Calculated properties

formula, space group, case, functional, remark, result, experiment
RhCu2Zn4, I4/mmm, -, r2SCAN, -, volume 14.2 Å³/atom, -
Na2BaSnBr6, "R3, rhombohedral", -, MACE-MPA-0 (machine-learned potential), -, lowest optical phonon at the zone centre (negative if imaginary) 44.84 cm⁻¹, -
Rb2PdS2, "Immm, orthorhombic", -, r²SCAN+D3(BJ), -, static dielectric constant 8.1, -
K4Pt2SeS3, "C2, monoclinic", -, r2SCAN, -, density 4.812 g/cm³; mean distance to the nearest neighbour 2.730 Å; lattice constant a 10.17 Å; lattice constant b 7.188 Å; lattice constant c 7.305 Å; β of the conventional cell 111.1 °, -
Sc2Si, "I4/mcm, tetragonal", -, MS0, -, density of states within about 0.2 eV of the Fermi level 1.368 states/eV per atom, -
TaTiCrRu, P4mm, -, BEEF-vdW, -, magnetic moment 0.13 μB/atom, -
PdPt2TeS5, Cm, -, LAK, doubtful: it includes the strain energy of another functional's geometry, energy of mixing from Pt3TeS5 and Pd3TeS5 in the Cm structure -13.48 meV/atom, -
MgZnSe2, Pmn21, -, LDA, -, calculated band gap 1.58 eV, -
half-Heusler YPdSb, -, -, B3LYP, -, calculated band gap 0.92 eV, -
La2SeO5, "Aem2, orthorhombic", P = 4 GPa, r2SCAN, -, calculated band gap 3.67 eV, -
CsAgCdSe2, Cmme, -, DD-r²SCANH, -, calculated band gap 3.22 eV, -
W3Cu2, "I4/mmm, tetragonal", -, LDA, -, volume 13.7 Å³/atom, -
NbRu3B, "Pm-3m, cubic", -, HSE06, -, calculated band gap 0.00 eV, -
RhCu2, "Immm, orthorhombic", -, PBEsol, -, formation energy 0.10 eV/atom, -
NaAlSe2, C2/c, -0.8% biaxial strain in the (001) plane, PBEsol, -, volume 23.8 Å³/atom, -
CaMg2Bi2, "P-3m1, trigonal", P = 0.5 GPa, WC, -, volume 29.2 Å³/atom, CaMg2Bi2 (P-3m1) at ambient pressure: volume = 29.76 Å³/atom (diffraction)
LiAgPb2I6, "R3, rhombohedral", P = 4 GPa, DSH, -, calculated smallest direct gap 3.609 eV, -
TiAs2O6Cl2, "P-3, trigonal", -, LDA, doubtful: it includes the strain energy of another functional's geometry, formation energy -1.74 eV/atom, -
MgZn3Te4, P-43m, -3% biaxial strain in the (110) plane, PBEsol, without LO-TO splitting, highest zone-center phonon 282 cm-1, -
HfZr4S3Se7, "P3m1, trigonal", -, PET-OMat-S+D3(BJ) (machine-learned potential), -, formation energy -1.44 eV/atom, -
YCu2Al3, "P6/mmm, hexagonal", -, PBEsol, -, density of states within about 0.2 eV of the Fermi level 0.262 states/eV per atom; shear modulus (Hill average) 74.34 GPa; Young's modulus (Hill average) 181.2 GPa; elastic constant C11 190.4 GPa; elastic constant C12 55.66 GPa; elastic constant C13 64.57 GPa, -
VZrCrRu, "P4mm, tetragonal", -, MACE-MPA-0 (machine-learned potential), -, volume 14.9 Å³/atom, -
ZrAgAl, "P-6m2, hexagonal", -, r2SCAN, -, lattice constant a 4.506 Å; lattice constant c 3.180 Å; density 6.715 g/cm³; mean distance to the nearest neighbour 2.750 Å, -
PtSiS, Pca21, at 10 GPa, PBEsol, without LO-TO splitting, highest zone-center phonon 474 cm-1, -